{"formula": "hafnium titanium nitride Hf₄TiN₄", "sg": "I4/m, tetragonal", "xc": "MACE-MPA-0 (machine-learned potential)", "average volume per atom [Å^3/atom]": 12.6}
{"formula": "yttrium phosphide Y₅P", "sg": "R3̄m, rhombohedral", "xc": "optPBE-vdW", "average volume per atom [Å^3/atom]": 30.5}
{"formula": "HfPt₂S₂Se₄", "sg": "P3m1, trigonal", "xc": "r²SCAN+D3(BJ)", "average volume per atom [Å^3/atom]": 21.8}
{"formula": "O₂SSbZr₄", "sg": "P6̄m2, hexagonal", "xc": "DFT (r2SCAN)", "average volume per atom [Å^3/atom]": 16.2}
{"formula": "orthorhombic-I ZrO2", "sg": "Pbca", "case": "-1.6% biaxial strain in the (001) plane", "xc": "rigid-ion Morse (force field)", "average volume per atom [Å^3/atom]": 11.1, "lab value": "unstrained ZrO2 (P21/c): volume 11.88 Å³/atom (diffraction)"}
{"formula": "intermetallic Sc₅Ag₄In", "sg": "P4/mmm, tetragonal", "case": "biaxial ε_∥ = +2.25%, (001) plane", "xc": "DFT (r2SCAN)", "average volume per atom [Å^3/atom]": 20.8}
{"formula": "intermetallic La₂CoGa₈", "sg": "P4/mmm, tetragonal", "case": "uniaxial strain ε = -2% along [100]", "xc": "DFT (r2SCAN)", "average volume per atom [Å^3/atom]": 19.4}
{"formula": "GeNi₂SiTa₂", "sg": "Pmc2₁, orthorhombic", "xc": "MACE-MPA-0 (machine-learned potential)", "average volume per atom [Å^3/atom]": 13.8}
{"formula": "intermetallic Pt₅Zn", "sg": "P4/mmm, tetragonal", "xc": "DFT (LDA)", "average volume per atom [Å^3/atom]": 14.5}
{"formula": "intermetallic LuInSn₂", "sg": "P4/nmm, tetragonal", "xc": "PET-OMat-S (machine-learned potential)", "average volume per atom [Å^3/atom]": 25.3}
{"formula": "ZrTiSe2S2", "sg": "P2/m", "case": "+1.5% biaxial strain in the (100) plane", "xc": "HSE06+D3", "average volume per atom [Å^3/atom]": 23.3}
{"formula": "intermetallic BaEu₄Y₄", "sg": "I4/mmm, tetragonal", "xc": "DFT (PBEsol)", "average volume per atom [Å^3/atom]": 34.7}